We ran r2SCAN on Al4Au3TiLa2 (space group P-4m2) and found that its bulk modulus is 94 GPa.
When PSeS3 (space group P21/c) is calculated with r2SCAN+rVV10, the bulk modulus is 14 GPa.
When CuPd3Y2Si4 (space group P-4m2) is calculated with r2SCAN, the bulk modulus is 138 GPa.
When gamma-germanium(II) selenide is calculated with r2SCAN+rVV10, the bulk modulus is 33 GPa. As measured, GeSe (Pnma) has a bulk modulus of 37.9 GPa.
We ran r2SCAN on MoScBiO6 (space group P-31c) and found that its bulk modulus is 139 GPa.
We ran r2SCAN on Na2SbSO4F3 (space group Cmce) and found that its bulk modulus is 36 GPa.
We ran r2SCAN on AlZn5Ti6 (space group Cmmm) and found that its bulk modulus is 124 GPa.
When ZrHf3C2 (space group R-3m) is calculated with r2SCAN, the bulk modulus is 137 GPa.
When AlIr2TiY (space group I-4m2) is calculated with r2SCAN, the bulk modulus is 154 GPa.
When Al3MoSc4 (space group I4/mmm) is calculated with r2SCAN, the bulk modulus is 92 GPa.
When GaCl2 (space group Pnna) is calculated with r2SCAN+rVV10, the bulk modulus is 17 GPa.
We ran r2SCAN on EuP6N12H4 (space group Fmm2) and found that its bulk modulus is 102 GPa.
We ran r2SCAN+U on PtFe2Ba3O9 (space group P63mc) and found that its bulk modulus is 127 GPa.
We ran r2SCAN on Sn6Ni6Mg (space group P6/mmm) and found that its bulk modulus is 123 GPa.
When GaAu4Cu2 (space group I4/mmm) is calculated with r2SCAN, the bulk modulus is 134 GPa.
We ran r2SCAN on InZnHfMg (space group Pmmm) and found that its bulk modulus is 88 GPa.